We ran GGA-PBEsol on Cs₂MgMnAg₂S₄ in C222 and found that its average electron effective mass is 0.75 m0. When ZrRuCoGa in F-43m is calculated with vdW-DF2 (remark: doubtful: it includes the strain energy of another functional's geometry), the E_form is -0.3 eV atom⁻¹. We ran r²SCAN on Au₂CuSn₄ in R-3m and found that its cell parameter a is 4.468 angstrom, its c-axis length is 27.57 angstrom, its ρ_calc is 9.743 g/cm^3 and its mean nearest-neighbor separation is 2.713 angstrom. We ran HSE on Sc5AsTe4 in Immm and found that its V/N is 24 Å³ per atom. When BaIrPtO₆ in P312 (biaxially strained by +1% in the (0001) plane) is calculated with MACE-MPA-0 (machine-learned potential), the V/N is 16 Å³ per atom. When θ-Al₂Cu in I4/mcm (uniaxial strain ε = -2.25% along [100]) is calculated with PET-OMAD-S (machine-learned potential), the V/N is 14 Å³ per atom. In experiments on unstrained Al2Cu (I4/mcm), the volume is 14.96 Å³/atom (diffraction). We ran r²SCAN on Sr₂CrTaO₆ in P4/mbm (↑↓↑↓ spin stacking of (100) planes) and found that its net magnetic moment μ is 0.0 μ_B/atom. We ran LDA on K2NiF4-type Ca₂SiO₄ (at p = 16 GPa) and found that its direction-averaged hole mass m_h (harmonic mean) is 1.034 m0.